First-principles data

Task: estimate the HSE06 hybrid DFT result for NaHoCd$_2$O$_4$ (Cmmm) (remark: 4f levels left out).
Answer: calculated least direct gap 1.92 eV and calculated band gap with spin-orbit coupling 1.92 eV

Q: What does HSE06 hybrid DFT give for BeSi$_2$C$_2$ (P3m1)?
A: The calculated least direct gap is 2.45 eV.

Q: What does HSE06 hybrid DFT give for Li$_6$Zn$_3$N$_4$ (P3m1)?
A: The calculated least direct gap is 1.66 eV.

Q: What does HSE06 hybrid DFT give for SrZn$_4$Se$_5$ (P2$_1$3)?
A: The calculated least direct gap is 2.47 eV.

Q: What does HSE06 hybrid DFT give for Cs$_2$TlBiO$_3$ (P2$_1$3)?
A: The calculated least direct gap is 2.71 eV, the calculated band gap with spin-orbit coupling is 2.12 eV, the density is 6.15 g/cm³ and the energy above competing phases is -31 meV/atom.

Task: estimate the HSE06 hybrid DFT result for eulytite (bismuth orthosilicate).
Answer: calculated least direct gap 5.39 eV
In experiments on Bi4Si3O12 (I-43d), the optical gap is 4.35 eV (single crystal, transmission cut-off wavelength).

Q: What does HSE06 hybrid DFT give for BaPb2As2 (R-3m)?
A: The calculated least direct gap is 0.11 eV.

Q: What does HSE06 hybrid DFT give for barium indate (Ima2)?
A: The calculated least direct gap is 2.29 eV, the calculated band gap with spin-orbit coupling is 2.29 eV, the density is 6.36 g/cm³ and the energy above competing phases is -6 meV/atom.
Experimentally, it has an optical gap of 2.94 eV (at an unstated temperature, by diffuse reflectance spectroscopy, on a polycrystal).

Task: estimate the HSE06 hybrid DFT result for BiAlO$_3$ (Pcca).
Answer: calculated least direct gap 3.54 eV and calculated band gap with spin-orbit coupling 3.26 eV

Q: What does HSE06 hybrid DFT give for delafossite CuInO2 (R-3m)?
A: The calculated least direct gap is 2.68 eV and the calculated band gap with spin-orbit coupling is 1.72 eV.

Task: estimate the r²SCAN+rVV10 result for CsTh2As3 (P-3m1).
Answer: calculated least direct gap 1.06 eV

Q: What does HSE06 hybrid DFT give for MoPo$_2$O$_7$ (P2$_1$/c)?
A: The calculated least direct gap is 3.78 eV and the calculated band gap with spin-orbit coupling is 3.53 eV.

Q: What does HSE06 hybrid DFT give for Ba$_3$Al$_2$P$_4$ (Pnma)?
A: The calculated least direct gap is 2.02 eV and the calculated band gap with spin-orbit coupling is 2.01 eV.

Q: What does HSE06 hybrid DFT give for ZnAu2O4 (Fddd)?
A: The calculated least direct gap is 2.62 eV and the calculated band gap with spin-orbit coupling is 2.57 eV.

Q: What does HSE06 hybrid DFT give for Ba$_2$C$_3$ (C2/m)?
A: The calculated least direct gap is 1.71 eV and the calculated band gap with spin-orbit coupling is 1.10 eV.

Task: estimate the HSEsol result for Cd$_4$In$_2$Te$_7$ (C2).
Answer: calculated least direct gap 1.10 eV, density 5.83 g/cm³ and energy above competing phases 53 meV/atom

Q: What does HSE06 hybrid DFT give for BaLa$_2$ZnTe$_5$ (I4/mcm)?
A: The calculated least direct gap is 0.76 eV, the calculated band gap with spin-orbit coupling is 0.71 eV, the density is 6.19 g/cm³ and the energy above competing phases is 54 meV/atom.

Task: estimate the HSE06 hybrid DFT result for AuTaN$_2$ (P4$_2$/mcm).
Answer: calculated least direct gap 0.78 eV and calculated band gap with spin-orbit coupling 0.64 eV

Q: What does HSE06 hybrid DFT give for GaTaF$_6$ (P1)?
A: The calculated least direct gap is 5.37 eV.

Task: estimate the HSE06 hybrid DFT result for CsMnSe$_2$ (P6$_2$22).
Answer: calculated least direct gap 0.71 eV

Task: estimate the HSE06 hybrid DFT result for K$_2$SrSnO$_4$ (I$\bar{4}$).
Answer: calculated least direct gap 4.17 eV, density 3.46 g/cm³ and energy above competing phases 51 meV/atom

Q: What does HSE06 hybrid DFT give for CeMn2Hf2O8 (C2/m)?
A: The calculated least direct gap is 2.60 eV, the density is 6.99 g/cm³ and the energy above competing phases is 82 meV/atom.

Task: estimate the HSE06 hybrid DFT result for NdInSbN (P63mc) (remark: 4f levels left out).
Answer: calculated least direct gap 1.45 eV and calculated band gap with spin-orbit coupling 0.88 eV

Q: What does HSE06 hybrid DFT give for Mg6O5(O2) (P-3m1)?
A: The calculated least direct gap is 5.33 eV.